Calculated properties

At the vdW-DF2 level, Ru2Co3Ag (P4/mmm) shows a magnetic moment of 0.59 μB per atom. According to DFT-LDA, orthorhombic NbCo5 (Cmmm) (in the NbIr5 lattice) has a magnetic moment of 1.00 μB per atom. At the PBEsol+SOC level, BaLaCoO4 (I4mm) shows a magnetic moment of 0.36 μB per atom. According to DFT-LDA, tetragonal Mn2FeAl (P4/mmm) has a magnetic moment of 1.09 μB per atom. According to DFT (PBEsol), tetragonal GdTeSe2O (P4/nmm) has a magnetic moment of 1.40 μB per atom. At the DFT (PBEsol) level, cubic Ba2IrZnO6 (Fm-3m) (remark: not the ground state) shows a magnetic moment of 0.27 μB per atom. At the WC level, monoclinic Sr2MnHgO2Se2 (Cm) shows a magnetic moment of 0.00 μB per atom. According to rVV10, tetragonal Fe2Pd5Pt (I4/mmm) has a magnetic moment of 1.07 μB per atom. When unstrained MnNiO3 (ilmenite, R-3) is measured, the saturation moment per atom is 0.14 μB (approximate, per formula unit). At the HSE06 hybrid DFT level, ilmenite-type MnNiO3 (R-3) (-1% biaxial strain in the (0001) plane) shows a magnetic moment of 0.20 μB per atom. According to AM05, CoFe2Cu2 (P2/m) has a magnetic moment of 1.35 μB per atom. According to HSE06 hybrid DFT, rhombohedral TiZrVSe6 (R3) (in the TiZrSnSe6 lattice) has a magnetic moment of 0.16 μB per atom. According to r²SCAN+rVV10, wolframite nickel tungstate ((001) biaxial strain, ε∥ = +2%, ε⊥ = 0) (remark: not the ground state) has a magnetic moment of 0.33 μB per atom. When unstrained VPt3 (I4/mmm) is measured, the saturation moment per atom is 0.025 μB (4.2 K, high-field magnetization to 150 kOe). According to r²SCAN+SOC, D022 VPt3 ([110] axis strained uniaxially by +1.5%) has a magnetic moment of 0.27 μB per atom. According to revTPSS, rhombohedral LaAuCo2 (R3m) has a magnetic moment of 0.66 μB per atom. At the vdW-DF-cx level, tetragonal Sr4CoCuAg2N2 (I4/mmm) shows a magnetic moment of 0.10 μB per atom. According to r2SCAN meta-GGA, rhombohedral TaIrCoAl (R3m) ((110)-plane biaxial strain: -1%) has a magnetic moment of 0.00 μB per atom.